Simulation summary

| compound | space group | system | theory | remark | result | observed |
|---|---|---|---|---|---|---|
| NbBa$_{2}$SbO$_{6}$ | R3, rhombohedral | - | DFT-r2SCAN | - | hydrostatic piezoelectric coefficient 54.7 pC/N; least principal strain coefficient in a field along the polar axis -4.7 pC/N; largest piezoelectric shear coefficient 65.6 pC/N; largest coupling of a shear thickness vibration 24.0 % | - |
| GaAs$_{3}$(01-18) surface | R3m, rhombohedral | - | r2SCAN+rVV10 | perhaps lowered by a distortion | surface energy 0.4 J/m² | - |
| AlSr$_{2}$SiBO$_{7}$ | P2$_{1}$, monoclinic | - | DFT-r2SCAN | - | volume 12 Å³ per atom | - |
| Na$_{6}$Be$_{3}$B$_{4}$O$_{12}$ | R3c, rhombohedral | - | DFT-r2SCAN | - | static dielectric constant 6 | - |
| Sc3Rh4In | Im-3m | - | DFT-r2SCAN | - | volume 16 Å³ per atom | - |
| Fe$_{3}$Ge$_{4}$Sb$_{3}$(211) surface | Im-3m, cubic | - | DFT-r2SCAN | may be polar | surface energy 0.7 J/m² | - |
| IrHfAs | F-43m, cubic | temperature: 300, mass of: As, mass: 28.1 | Boltzmann equation in PET-MAD, on a structure that the potential relaxed and DFT didn't, with As's mass set to 28.1 | - | share of the lattice thermal conductivity that is tunnelling between modes at 300 K by the Boltzmann equation in a learned potential, with one element's mass changed 0.38 %; share of the heat-carrying phonons' scattering that is by four-phonon collisions at 300 K by the Boltzmann equation in a learned potential, with one element's mass changed 5.0 %; free path beyond which half of the heat is carried at 300 K by the Boltzmann equation in a learned potential, with one element's mass changed 85.0 nm; lattice thermal conductivity along a at 300 K by the Boltzmann equation in a learned potential, with one element's mass changed 18.70 W/(m K); lattice thermal conductivity along b at 300 K by the Boltzmann equation in a learned potential, with one element's mass changed 18.70 W/(m K); lattice thermal conductivity along c at 300 K by the Boltzmann equation in a learned potential, with one element's mass changed 18.70 W/(m K) | - |
| NiMgO$_{2}$ | R-3m, rhombohedral | temperature: 300 | Boltzmann equation in r2SCAN+U | without scattering by spins | mean lattice thermal conductivity in r2SCAN+U at 300 K 25.2 W/(m K); lattice thermal conductivity in its worst direction at 300 K by the Boltzmann equation in r2SCAN+U 21.80 W/(m K); ratio of the best direction's lattice thermal conductivity to the worst's at 300 K by the Boltzmann equation in r2SCAN+U 1.23 | - |
| CsAsO$_{3}$ | P2$_{1}$/c, monoclinic | - | DFT-r2SCAN | - | lattice thermal conductivity along a at 300 K by the Boltzmann equation in r2SCAN 0.73 W/(m K); lattice thermal conductivity along b at 300 K by the Boltzmann equation in r2SCAN 1.49 W/(m K); lattice thermal conductivity along c at 300 K by the Boltzmann equation in r2SCAN 0.73 W/(m K); free path beyond which half of the heat is carried at 300 K by the Boltzmann equation in r2SCAN 4.4 nm; mean lattice thermal conductivity with one isotope of each element at 300 K by the Boltzmann equation in r2SCAN 1.01 W/(m K); share of the heat-carrying phonons' scattering that is by four-phonon collisions at 300 K by the Boltzmann equation in r2SCAN 21.0 % | - |
| In$_{4}$K$_{4}$Ge$_{19}$ | P-43n, cubic | - | DFT-r2SCAN | - | computed band gap 0.3 eV | - |
| Na3Fe2CoAs3 | Pmmn | - | DFT-r2SCAN | - | shear modulus 30 GPa; Young's modulus 74 GPa | - |
| B4 MgO | - | - | DFT-r2SCAN | - | hydrostatic piezoelectric coefficient 10.8 pC/N; least principal strain coefficient in a field along the polar axis -16.4 pC/N; largest piezoelectric shear coefficient 47.3 pC/N; largest coupling of a shear thickness vibration 45.9 % | - |
| BiO2 | C2/c | - | r2SCAN+rVV10 | - | computed band gap 1.6 eV | optical gap = 2.0 eV (at an unstated temperature) |
| RhTiSbO6 | P42nm | - | r2SCAN+U, Reuss's bound at 300 K | - | Reuss bulk modulus at 300 K by r2SCAN+U 219.5 GPa | - |
| RaTlO$_{3}$ | Pm-3m, cubic | - | r2SCAN, harmonic | - | lowest optical phonon at Γ (negative if imaginary) by r2SCAN 86 cm⁻¹; highest phonon at Γ without the LO shift by r2SCAN 542 cm⁻¹; lowest phonon among the waves that double the cell (negative if imaginary) by r2SCAN -151 cm⁻¹; most imaginary phonon (negative, or 0 if there is none) by r2SCAN -151 cm⁻¹; top of the phonon spectrum by r2SCAN 544 cm⁻¹; frequency of the octahedra's tilt (negative if imaginary) by r2SCAN 51 cm⁻¹ | - |
| BePt$_{8}$Ir$_{8}$Si$_{7}$(331) surface | F-43m, cubic | - | DFT-r2SCAN | - | surface energy 2.2 J/m² | - |
| zinc-blende MgSe | - | temperature: 300 | r2SCAN+rVV10 | - | lattice thermal conductivity along c at 300 K by the Boltzmann equation in r2SCAN 25.37 W/(m K) | - |
| ThAsH | P63/mmc | temperature: 300, mass of: As, mass: 30.0 | Boltzmann equation in r2SCAN, with As's mass set to 30 | - | share of the lattice thermal conductivity that is tunnelling between modes at 300 K by the Boltzmann equation in r2SCAN, with one element's mass changed 0.12 %; share of the heat-carrying phonons' scattering that is by four-phonon collisions at 300 K by the Boltzmann equation in r2SCAN, with one element's mass changed 12.2 %; free path beyond which half of the heat is carried at 300 K by the Boltzmann equation in r2SCAN, with one element's mass changed 117.9 nm; lattice thermal conductivity along a at 300 K by the Boltzmann equation in r2SCAN, with one element's mass changed 29.75 W/(m K); lattice thermal conductivity along b at 300 K by the Boltzmann equation in r2SCAN, with one element's mass changed 29.75 W/(m K); lattice thermal conductivity along c at 300 K by the Boltzmann equation in r2SCAN, with one element's mass changed 22.25 W/(m K) | - |
| Ba4NiO6 | R-3c | temperature: 300 | Boltzmann equation in PET-MAD, on a structure that the potential relaxed and DFT didn't | - | mean lattice thermal conductivity at 300 K by the Boltzmann equation in a learned potential 2.14 W/(m K); lattice thermal conductivity in its best direction at 300 K by the Boltzmann equation in a learned potential 2.26 W/(m K); lattice thermal conductivity in its worst direction at 300 K by the Boltzmann equation in a learned potential 2.08 W/(m K); ratio of the best direction's lattice thermal conductivity to the worst's at 300 K by the Boltzmann equation in a learned potential 1.09; mean lattice thermal conductivity with one isotope of each element at 300 K by the Boltzmann equation in a learned potential 2.14 W/(m K); mean width of the phonons, as a share of their frequency, at 300 K by the Boltzmann equation in a learned potential 3.38 % | - |
| Sn$_{3}$In$_{3}$Li$_{2}$ | R-3m, rhombohedral | - | DFT-r2SCAN | - | magnetic moment 0.0 μB per atom | - |
| HfPt$_{2}$O$_{6}$ | P4$_{2}$/mnm, tetragonal | - | DFT-r2SCAN | - | density 10.66 g/cm³; energy above competing phases 58 meV/atom; cohesive energy 5.49 eV/atom | - |
| In$_{3}$S$_{2}$ | C2/m, monoclinic | - | DFT-r2SCAN | - | density 4.75 g/cm³; cohesive energy 3.09 eV/atom | - |
| Ga$_{3}$CdSiP$_{5}$ | C222$_{1}$, orthorhombic | - | DFT-r2SCAN | - | formation energy -0.4 eV per atom | - |
| gamma-GaSe | R3m | - | DFT-r2SCAN | - | electronic permittivity by r2SCAN 6.86 | GaSe (phase not stated): electronic permittivity = 7 (single crystal, optical dielectric constant) |
| Cs$_{4}$Te$_{3}$S$_{3}$ | P1, triclinic | - | DD-RSH-CAM with spin-orbit coupling | - | computed band gap 2.3 eV | - |
| Sc$_{3}$SiC$_{3}$ | P6$_{3}$mc, hexagonal | - | DFT-r2SCAN | - | density 3.50 g/cm³; energy above competing phases 109 meV/atom; cohesive energy 6.17 eV/atom; states at Fermi level 0.38 per eV per atom | - |
| V$_{2}$Y$_{2}$O$_{7}$ | Fd-3m, cubic | - | DFT-r2SCAN | - | largest atomic moment 0.83 μB; magnetisation 0.19 T; size of the spin polarisation at Fermi level 100 %; lead of parallel spins over the best other order 9 meV per magnetic atom | - |
| BeCaF$_{4}$ | I4$_{1}$/a, tetragonal | - | DFT-r2SCAN | - | electronic permittivity by r2SCAN 2.14 | - |
| GaLa$_{2}$Ge$_{2}$(112) surface | C2/m, monoclinic | - | DFT-r2SCAN | - | surface energy 0.8 J/m² | - |
| Lu2Mo2O7 | I41/a | - | r2SCAN+U | - | density 8.18 g/cm³; energy above competing phases 5 meV/atom | - |
| HoRu3B2 | P6/mmm | - | phonons alone in PBEsol, at 300 K | - | mean free path of electrons at 300 K 3.5 nm | - |
| monoclinic AlGaO$_{3}$ | - | temperature: 300, grain: 20 | DFT-r2SCAN | - | lattice thermal conductivity in its best direction at 300 K by the Boltzmann equation in r2SCAN 36.85 W/(m K); mean lattice thermal conductivity with one isotope of each element at 300 K by the Boltzmann equation in r2SCAN 27.04 W/(m K); share of the heat-carrying phonons' scattering that is by four-phonon collisions at 300 K by the Boltzmann equation in r2SCAN 3.0 %; free path beyond which half of the heat is carried at 300 K by the Boltzmann equation in r2SCAN 73.6 nm; lattice thermal conductivity along a at 300 K by the Boltzmann equation in r2SCAN 19.71 W/(m K); lattice thermal conductivity along b at 300 K by the Boltzmann equation in r2SCAN 36.85 W/(m K) | - |